When In6TeS12 [R-3] is calculated with r2SCAN (remark: doubtful: it relaxed to a cell whose proportions differ from the given one's by over 8%; without LO-TO splitting), the maximum zone-center phonon frequency (no LO-TO splitting) is 326 cm^-1.
We ran PET-MAD-S 1.6 (machine-learned potential) on CsRbK4Te2H2 [I4/mmm] (-3% uniaxial strain along [110]) and found that its E(ε) − E(0) is 2.590 meV per atom and its applied uniaxial stress (σ > 0 for tension) is -0.847 GPa.
When BaAu2SiTe3Se [P1] (-0.8% uniaxial strain along [100]) is calculated with r2SCAN, the volume per atom is 32.2 Å³ per atom.
We ran HSE06 on Sc2BiSbO8 [Cmmm] and found that its calculated band-gap energy is 2.07 eV.
We ran SevenNet-0 (machine-learned potential) on GeSn2 [P3m1] (+1.5% uniaxial strain along [0001]) and found that its E(ε) − E(0) is 0.751 meV per atom and its applied uniaxial stress (σ > 0 for tension) is 0.497 GPa.
When Hf2TiAlC4 (hafnium titanium aluminum carbide) [Pmmm] is calculated with AM05, the formation energy per atom is -0.46 eV per atom.
When B7N5P2 [I-4m2] (at 10 GPa) is calculated with CAM-B3LYP (remark: doubtful: the k-mesh, or the interpolation on it, may be too coarse), the calculated band-gap energy is 6.87 eV.
When the Ta-Au compound Ta4Au [I4/m] is calculated with HSE06, the DOS within ~0.4 eV of EF is 0.663 states/eV per atom.
When InGaV2O8 [C2/m] is calculated with r2SCAN (remark: doubtful), the hole effective mass (harmonic mean over directions) is 1.925 mₑ.
When CaVZnF6 (calcium vanadium zinc fluoride) [P312] (on the lattice of SrVZnF6) is calculated with HSE06, the average distance from each atom to its closest neighbor is 2.117 Å and the mean bond length between the Ca site and its 6 nearest neighbours is 2.386 Å.
When B2Cl3I3 [Pm] (at 1.5 GPa) is calculated with HSE06+D3, the calculated band-gap energy is 3.84 eV.
We ran PBEsol on Zn2SnSiSb2P2 [P1] (remark: doubtful) and found that its static εr is 17.6.
We ran HSE12 on Mg2Zn2SnWO8 [C2/m] (remark: doubtful) and found that its calculated band-gap energy is 1.02 eV.
When K2CaCl4 [C2/m] (+2% biaxial strain in the (010) plane) is calculated with HSE06, the calculated band-gap energy is 6.36 eV.
Experiment gives unstrained CuAlO2 (R-3m) a static permittivity of 5.5 (single crystal, along c, polarized infrared reflectance). We ran r2SCAN on delafossite CuAlO2 [R-3m] (+2% biaxial strain in the (10-10) plane) and found that its static εr is 9.3.
When AgCuAl2O4 [P-6m2] is calculated with r2SCAN0, the calculated band-gap energy is 3.34 eV.
We ran r2SCAN on the Ta-Pt-Pd compound Ta2PtPd [Cmmm] (+1.5% biaxial strain in the (001) plane, other dimensions held) and found that its DOS within ~0.2 eV of EF is 0.617 states/eV per atom, its average band velocity magnitude at EF is 5.561 10⁵ m/s and its average of the two in-plane principal stresses (tension taken as positive) is 8.191 GPa.
As measured, unstrained CdS (F-43m) has a volume of 24.81 Å³/atom (diffraction). When zinc-blende CdS [F-43m] (+2% biaxial strain in the (111) plane) is calculated with r2SCAN, the volume per atom is 26.0 Å³ per atom.
When AlB3P2Sb2 [Cmm2] (at 3 GPa) is calculated with PBEsol, the lowest ω_opt(Γ) (< 0 if imaginary) is 94.37 cm^-1.
When HgInSbS [Cm] is calculated with r2SCAN, the calculated density is 6.286 g/cm³, the average distance from each atom to its closest neighbor is 2.617 Å and the mean interatomic distance between mercury and its 4 nearest neighbouring atoms is 2.738 Å.
When Ba2CuO2F [R-3m] is calculated with PBEsol, the static εr is 12.6.
We ran rVV10 on Zn2SCl2 [P-3m1] (remark: doubtful) and found that its hole effective mass (harmonic mean over directions) is 0.576 mₑ.
We ran r2SCAN on Al2Ga2S5Se [C2] and found that its conduction-band effective mass is 0.46 mₑ.
We ran PET-OMat-S (machine-learned potential) on the Zr-Au-In compound ZrAuIn [P6_3mc] and found that its volume per atom is 21.2 Å³ per atom.
We ran HSE06+D3 on HgAlSBr [P3m1] and found that its volume per atom is 28.7 Å³ per atom.
We ran r2SCAN on BeMg3S3Se [R3m] and found that its hole effective mass (harmonic mean over directions) is 0.656 mₑ.
When Mg4PtCu [I422] is calculated with LDA, the volume per atom is 17.5 Å³ per atom.
When CsRb3TeHI [Imm2] is calculated with HSE06, the volume per atom is 43.7 Å³ per atom.
In the lab, Cu2SiS3 (Cc) shows a band gap of 2.56 eV (powder). When Cu2SiS3 [Cmc2_1] is calculated with HISS+SOC, the calculated minimum direct band gap is 3.059 eV.
When CuSnBi [F-43m] (at 3 GPa) is calculated with PBEsol, the calculated band-gap energy is 0.00 eV.
When LiHfNO [Pmmn] is calculated with BLYP, the conduction-band effective mass is 0.64 mₑ.
We ran PBEsol on Cu4BP [P4/mmm] and found that its volume per atom is 11.7 Å³ per atom.